Computed values

With DFT (r2SCAN), we obtain for LaBS₃ (P2₁/m) a calculated E_gap of 1.70 eV. Measurements on LaBS3 (Pna21) find a band gap of 2.9 eV (powder, diffuse reflectance).
Calculations on the (110) surface plane of Zn₂PAt (I4̄2d) (slab thickness = 8.5 Å) with DFT (r2SCAN) yield an E_surf of 0.40 J m-2.
Calculations on a neutral Zn-on-Rh antisite in Sc2Rh4ZnGa (P4/mmm) (32-atom cell, from the pure elements) with MS-B86bl (remark: doubtful: it includes the strain energy of another functional's geometry) yield a defect formation energy of 1.26 eV.
With SOGGA, we obtain for Pd₂ZrBaSb₂ (P3̄m1) a near-Fermi-level density of states (DOS, window half-width ≈ 0.2 eV) of 0.499 states/eV per atom.
With hybrid DFT (HSE06), we obtain for a Pd-for-Zn substitution (PdZn) in cubic ZnO₂ (1 in every 16 substituted) a substitution energy E_sub of 2.65 eV.
With EAM (force field), we obtain for Mo₃Ta₅ (C2/m) a min. optical phonon freq. at Γ (imag. as negative) of 82.02 1/cm.
Calculations on a Mg-for-Zn substitution (MgZn) (next to 6 Cu and 8 Zn) in Zn₃Cu₄ (I4/mmm) (1 in every 15 substituted) with SG4 yield a near-Fermi-level density of states (DOS, window half-width ≈ 0.4 eV) of 0.266 states/eV per atom.
Calculations on SnK₂Cs₂GeF₁₂ (C2) with DFT (r2SCAN) yield an average bond length from Sn to its 6 closest atoms of 1.984 Å and an average bond length from Ge to its 6 closest atoms of 1.816 Å.